formula & space group & case & experiment & functional & remark & result \\
\hline
SrGd₂Se₄ & I4̄2d, tetragonal & - & - & PBE+U & - & lattice constant a 8.975 Å; unit-cell parameter c 8.950 Å \\
CaTi2SnO6 & P4/mmm & on the lattice of PbTi2SnO6 & - & PBEsol & without LO-TO splitting & highest Γ-point phonon frequency 777 1/cm \\
CsMgF3 & Pm-3m & -1.5% uniaxial strain along [111] & - & WC & - & electron effective mass 0.43 m₀ \\
MgTe & Fm3̄m, cubic & initialized in the P3221 phase & MgTe (P63mc): formation enthalpy -208 kJ/mol (powder, tabulated experimental enthalpy) & LDA & - & ΔHf -0.9 eV atom⁻¹ \\
cubic CsTlCl₃ & Fm3̄m, cubic & under uniaxial strain of +1.5% in the [111] direction & - & PBEsol+D3 & - & harmonic mean of the directional hole effective masses 0.504 m₀ \\
ordered AlAs₀.₂₅Sb₀.₇₅ & R3m, rhombohedral & (0001)-plane biaxial strain: +2% & - & PBE0 & - & calculated direct band gap 1.517 eV \\
ideal β-cristobalite SiO₂ & - & - & SiO2 (amorphous): electron mass 0.5 m_e (film, tunnelling effective mass, thermally grown thin oxide, Fowler-Nordheim tunnelling) & PBE & - & electron effective mass 0.59 m₀ \\
Si₅C₃ & Cm, monoclinic & +1.5% shear deformation between [001] and [010] & - & PET-MAD-S 1.6 (machine-learned potential) & - & ΔE vs. the undeformed cell 1.070 meV/atom; tangential stress 1.937 GPa \\